First-principles data

Calculations on the (10-10) surface plane of rhombohedral PbSnS2 (space group No. 166) (4.8 Å thick film) with LDA (remark: doubtful: it includes the strain energy of another functional's geometry) yield a surface energy σ of 0.40 J/m^2.
With PBE0, we obtain for a Ga_{Cd} center in rhombohedral MgCdTe2 (space group No. 160) (substituted fraction x = 1/7) a calculated maximum bandgap in the neighbourhood of the Fermi energy of 1.254 eV and a calculated gap between the highest occupied and lowest unoccupied levels of 0.523 eV.
Calculations on anti-CdI2-type dititanium monoxide with LDA yield a volume of 11.6 A^3/atom.
Calculations on orthorhombic Pt2GeSi (space group No. 26) with PBEsol yield a volume of 15.5 A^3/atom.
Calculations on the (001) surface plane of rutile hafnium(IV) oxide (space group No. 136) (6.4 Å thick film) with PBEsol yield a nearest-neighbor distance averaged over all atoms of 1.941 Å, an extent of the slab's atomic coordinates along the surface normal of 4.950 Å and a shortest interatomic distance of 1.919 Å.
Calculations on the (111) surface plane of cubic Ag3Zn (space group No. 221) (9.2 Å thick film) with PBE yield a work function Φ of 4.35 eV.
With PBE, we obtain for hexagonal WMoRu6 (space group No. 187) an electronic DOS in a window of about ±0.4 eV centered on the Fermi energy of 0.981 states/eV per atom.
With r2SCAN, we obtain for I substituting for S in TaSnS2 (space group P63/mmc) (1 in 16) (remark: doubtful) an electronic DOS in a window of about ±0.4 eV centered on the Fermi energy of 0.241 states/eV per atom.
Calculations on rhombohedral Ni3SnPbS2 (space group No. 166) with PBE yield an elastic stiffness constant C44 of 37.21 GPa, a ΔH_mix relative to Ni3Pb2S2 (R-3m) and Ni3Sn2S2 (R-3m) of 6.558 meV/atom, a ν_H of 0.310, a polycrystalline longitudinal elastic wave velocity v_l of 3.548 km/s, a shear sound speed (polycrystalline) of 1.861 km/s and a Debye characteristic temperature from elastic data of 238.0 K.
Calculations on a (10-11) film of LiNbO3 (about 9 Å thick, with S for the outermost O) with r2SCAN yield an ionization energy of 7.26 eV.
Calculations on the (100) surface plane of orthorhombic Cd2SSe (space group No. 31) (4.2 Å thick film) with PBEsol yield a surface energy σ of 0.32 J/m^2.
With PBE, we obtain for the (100) surface plane of tetragonal CeNi2SiGe (space group No. 107) (4.1 Å thick film) a surface energy σ of 1.44 J/m^2.
With PBE, we obtain for a neutral v_{Sn} center (site 2 of 2) in tetragonal HgZn2Sn3P6 (space group No. 115) (cell size N_atoms = 24) (remark: doubtful) a total spin moment m_s of the cell of 0.001 μB.
Calculations on a two-dimensional (2D) nanosheet of alpha-germanium(II) sulfide (layer count 5) with rVV10 yield an energy of cleavage of 0.55 J/m^2.
With r2SCAN, we obtain for the (001) surface plane of tetragonal rutile tin(IV) oxide (6.4 Å thick film) an E_vac − E_CBM of 5.82 eV. Experiment gives SnO2 (P42/mnm) an electron affinity of 4.5 eV.
Calculations on the (100) surface plane of monoclinic Pt2Ni3 (space group No. 12) (11.2 Å thick film) with PBE yield a work function Φ of 5.24 eV.
With PBE, we obtain for a (110) thin film of CaLaCd2 (film thickness ~11 Å) an electronic DOS in a window of about ±0.2 eV centered on the Fermi energy of 0.763 states/eV per atom.
Calculations on a (001) film of NiSi (about 8 Å thick, with Ge for the outermost Si) with PBEsol yield an electronic DOS in a window of about ±0.2 eV centered on the Fermi energy of 0.396 states/eV per atom.
With r2SCAN+rVV10, we obtain for rhombohedral GeSn2N4 (space group No. 160) a hole eff. mass (directional harmonic avg.) of 0.761 mₑ.
Calculations on rock-salt ZrN (space group Fm-3m) with PET-OMat-S (machine-learned potential) yield a Hill-averaged shear modulus G_H of 129.1 GPa, a Young's modulus E in the Hill approximation of 328.1 GPa, an elastic stiffness constant C11 of 485.1 GPa, an elastic stiffness constant C12 of 115.6 GPa, an elastic stiffness constant C44 of 101.2 GPa and a ν_H of 0.271. Measurements on it find a shear modulus of 159 GPa (NaCl type), a Young's modulus of 510 GPa (fcc), a C11 of 471 GPa (295 K, neutron scattering), a C12 of 88 GPa (295 K, neutron scattering), a C44 of 138 GPa (295 K, neutron scattering) and a Poisson's ratio of 0.25.
With PET-OMat-S (machine-learned potential), we obtain for orthorhombic W3GeSi5 (space group No. 42) a lowest optical phonon frequency at Γ (imaginary shown as negative) of 121.8 1/cm.
With r2SCAN+D3(BJ), we obtain for a two-dimensional (2D) nanosheet of rhombohedral InGaSSe (space group No. 160) (layer count 3) (remark: doubtful) an E_vac − E_CBM of 3.91 eV.
Calculations on monoclinic Ga5AlP2As4 (space group No. 6) with MACE-MPA-0+D3(BJ) (machine-learned potential) yield a Hill-averaged shear modulus G_H of 39.27 GPa, a Young's modulus E in the Hill approximation of 101.5 GPa, a ν_H of 0.292 and an empirically predicted hardness H_V of 5.930 GPa.
Calculations on an Y_{Th} center in orthorhombic BaThBr6 (space group No. 51) (substituted fraction x = 1/4) with MACE-MPA-0 (machine-learned potential) (remark: doubtful: it includes the strain energy of another functional's geometry) yield a ΔE_sub of 1.10 eV.